Calculations on W<sub>17</sub>O<sub>47</sub> in P2/m with r2SCANh yield a volume of 13.3 Å³ per atom. In experiments on it, the volume is 13.41 Å³/atom (diffraction). Calculations on Sc<sub>2</sub>SeS<sub>2</sub> in Immm with r²SCAN yield a volume of 22.9 Å³ per atom. With r2SCAN+D4, we obtain for Sb<sub>10</sub>S<sub>3</sub> in R-3m a volume of 28.4 Å³ per atom. Calculations on L21 Co<sub>2</sub>MnSi with r²SCAN yield a volume of 10.9 Å³ per atom. In experiments on it, the volume is 11.09 Å³/atom (diffraction). With r²SCAN, we obtain for TlICl<sub>4</sub> in Fddd a volume of 33.1 Å³ per atom. Calculations on YAgCr<sub>2</sub>O<sub>8</sub> in I-4m2 with r²SCAN yield a volume of 13.3 Å³ per atom. With r²SCAN, we obtain for Nb<sub>8</sub>In in I4/mmm a volume of 18.5 Å³ per atom. Calculations on Sr<sub>3</sub>Nb<sub>2</sub>O<sub>8</sub> in R-3 with r2SCAN+rVV10 yield a volume of 15.4 Å³ per atom. With HSE06+D3, we obtain for MoSeS in P-3m1 a volume of 17.9 Å³ per atom. Calculations on SiSeS in P2<sub>1</sub>/c with B3LYP yield a volume of 47.1 Å³ per atom. With r2SCAN+D4, we obtain for Sb<sub>2</sub>S in P-3m1 a volume of 27.7 Å³ per atom. With r2SCAN+U, we obtain for Ga<sub>2</sub>Ti<sub>2</sub>O<sub>7</sub> in P-1 a volume of 11.5 Å³ per atom. With HSE06+D3, we obtain for RhTe6I3 in R-3c a volume of 31.6 Å³ per atom. With r²SCAN, we obtain for Mg4CdSe5 in I-4 a volume of 26.8 Å³ per atom. Calculations on BaY2ZnO5 in Pnma with r²SCAN yield a volume of 13.8 Å³ per atom. Measurements on it find a volume of 13.81 Å³/atom (diffraction). With r²SCAN, we obtain for Y<sub>3</sub>Si<sub>2</sub> in P4/mbm a volume of 23.9 Å³ per atom. With r²SCAN, we obtain for LaTaO4 in Cmc21 a volume of 13.7 Å³ per atom. As measured, it has a volume of 13.72 Å³/atom (diffraction). With r²SCAN, we obtain for BaAgZn in P-6m2 a volume of 29.0 Å³ per atom. Calculations on CuHg<sub>2</sub>AlS<sub>4</sub> in I-42m with r2SCAN+rVV10 yield a volume of 21.6 Å³ per atom. With r²SCAN, we obtain for MgPdF<sub>6</sub> in Fm-3m a volume of 14.6 Å³ per atom. As measured, MgPdF6 (R-3) has a volume of 12.06 Å³/atom (diffraction). With r2SCAN+rVV10, we obtain for Sc<sub>4</sub>Te<sub>4</sub>Se in I4/m a volume of 26.2 Å³ per atom. Calculations on ordered MgSe<sub>0.5</sub>S<sub>0.5</sub> in R3m with HSE06+D3 yield a volume of 23.5 Å³ per atom. Calculations on diamond (C) with r²SCAN yield a volume of 5.6 Å³ per atom. Experiment gives it a volume of 5.67 Å³/atom (323 K, diffraction). With r2SCAN+rVV10, we obtain for LaTb<sub>2</sub>Se<sub>4</sub> in Cmcm a volume of 26.9 Å³ per atom. With r2SCAN+rVV10, we obtain for BiSe<sub>2</sub> in C2/m a volume of 27.8 Å³ per atom. Calculations on LiBa<sub>2</sub>Zn in R3m with rev-vdW-DF2 yield a volume of 39.8 Å³ per atom. Calculations on Pa<sub>3</sub>Ru<sub>9</sub>B<sub>2</sub> in P-3m1 with r²SCAN yield a volume of 14.9 Å³ per atom. With r²SCAN, we obtain for LiBaScS<sub>3</sub> in Cmcm a volume of 21.8 Å³ per atom. With r2SCAN+rVV10, we obtain for Pt<sub>2</sub>SnBi<sub>3</sub> in P2<sub>1</sub> a volume of 24.8 Å³ per atom. With r2SCAN+D4, we obtain for LaHg<sub>2</sub> in P6/mmm a volume of 26.1 Å³ per atom. Experiment gives it a volume of 25.83 Å³/atom (diffraction). With r²SCAN, we obtain for La2Ni3ZnSi4 in P-4m2 a volume of 16.7 Å³ per atom. With r²SCAN, we obtain for Sc4Te3 in Cmmm a volume of 26.5 Å³ per atom.